Simulation summary

## B2 YCu
GGA-PBEsol results
near-Fermi-level density of states (DOS, window half-width ≈ 0.4 eV): 0.709 states/eV per atom
GH: 38.27 GPa
Hill-averaged Young's modulus: 98.64 GPa
elastic tensor component C11: 124.8 GPa
elastic tensor component C12: 54.26 GPa
elastic tensor component C44: 40.41 GPa
measured: C11 = 116 GPa, C12 = 48.4 GPa (300 K, experiment quoted from Morris et al. 2004), C44 = 31.9 GPa

## Al2PN [P-4m2]
r²SCAN results
near-Fermi-level density of states (DOS, window half-width ≈ 0.4 eV): 0.101 states/eV per atom
energy of mixing ΔE_mix (reference states: AlP and AlN, both in space group F-43m): 311.8 meV atom⁻¹

## NbRuNiCu [#2]
GGA-PBEsol results
near-Fermi-level density of states (DOS, window half-width ≈ 0.4 eV): 0.414 states/eV per atom

## V2FeNi9 [#71]
GGA-PBEsol results
near-Fermi-level density of states (DOS, window half-width ≈ 0.4 eV): 0.995 states/eV per atom
DOS spin polarization near EF: -9.08 %
GH: 108.1 GPa
Hill-averaged Young's modulus: 281.0 GPa
maximum phonon frequency at Γ (simulation cell): 279.2 cm⁻¹
maximum atom-resolved spin moment: 2.731 μB